DFT-LDA gives substitutional As on the N site (next to 2 Nb and 3 Ta) in trigonal TaNbN$_2$ [P321, no. 150] (1 in 18) (remark: doubtful: it includes the strain energy of another functional's geometry) a substitutional energy of 6.85 eV.
hybrid DFT (HSE06) predicts that substitutional Co on the Ni site in cubic Nb$_6$NiAu [Pm-3, no. 200] (1 in 4) has a DOS within ~0.4 eV of E$_F$ of 0.908 states/eV per atom.
DFT (PBEsol) predicts that CdZn4S3Te2 [Imm2] (remark: without LO-TO splitting) has a highest optical phonon frequency at Γ of 295 1/cm.
PET-MAD-S 1.6 (machine-learned potential) predicts that a (100)-oriented orthorhombic SrMg$_6$La$_5$ surface [Immm, no. 71] (8.3 Å film) has a surface energy γ of 0.75 J/m^2.
DFT (PBEsol) predicts that Hf4IrAu [P4/mmm] has a DOS within ~0.2 eV of E$_F$ of 0.521 states/eV per atom, a G$_H$ of 62.58 GPa, an E$_{VRH}$ of 166.0 GPa, a second-order elastic constant C$_{11}$ of 224.6 GPa, a second-order elastic constant C$_{12}$ of 132.6 GPa and a second-order elastic constant C$_{13}$ of 132.3 GPa.
DFT (r2SCAN) gives a (10-11)-oriented hexagonal titanium diboride surface (8.1 Å film) a ⟨d$_{NN}$⟩ of 1.917 Å, a slab thickness between the outermost nuclei of 6.602 Å and a shortest interatomic distance of 1.707 Å.
SCAN gives substitutional Zr on the Sr site (9-fold site) in Ruddlesden–Popper Sr$_4$Ti$_3$O$_{10}$ (25% Zr) (remark: doubtful: a missing or small moment may come from starting with too little spin, or none) a computed widest band gap in the vicinity of the Fermi level of 2.652 eV. When Sr4Ti3O10 (I4/mmm) is measured, the band gap is 3.39 eV (film, 49.3 nm, in the basal plane, ellipsometry and reflectivity).
TM predicts that Ca5LaAg4Ga2 [Cmmm] (close pair) has a DOS within ~0.4 eV of E$_F$ of 0.697 states/eV per atom.